How well do first-principles methods describe Heusler Co2TiGe?

### Net moment
| source | value | notes |
|---|---|---|
| WC | 0.499 μB/atom | calculated |
| r2SCAN+rVV10 | 0.5 μB/atom | calculated |
| HSE06 | 0.5 μB/atom | calculated |
| SCAN | 0.5 μB/atom | calculated |
| LDA | 0.365 μB/atom | calculated |
| r2SCAN | 0.5 μB/atom | calculated |
| PBEsol | 0.496 μB/atom | calculated |
| vdW-DF-cx | 0.42 μB/atom | calculated |
| r2SCAN+SOC | 0.5 μB/atom | calculated |
| SOGGA | 0.498 μB/atom | calculated |
| PBEsol+SOC | 0.496 μB/atom | calculated |
| MS2 | 0.5 μB/atom | calculated |
| MS1 | 0.5 μB/atom | calculated |
| mTASK | 0.5 μB/atom | calculated |
| expt. | 0.485 μB | saturation moment per atom, L2_1 Heusler, 5 K, SQUID magnetometry |
| expt. | 0.497 μB/atom | roughly, at 2 K, by SQUID magnetometry, on a polycrystal |
| expt. | 0.4975 μB | saturation moment per atom, polycrystal, 2 K, SQUID-VSM saturation magnetization |

### Formation energy
| source | value | notes |
|---|---|---|
| r2SCAN | -0.504 eV/atom | calculated |
| expt. | -237.2 kJ/mol, or -0.6146 eV/atom | formation enthalpy, powder, 298 K, high-temperature direct synthesis calorimetry |

### Lattice constant a
| source | value | notes |
|---|---|---|
| PBEsol | 5.765 Å | calculated |
| r2SCAN | 5.804 Å | calculated |
| expt. | 5.811 Å | powder XRD |
| expt. | 5.823 Å | MnCu2Al type, x-ray diffraction |
| expt. | 5.82 Å | 298 K |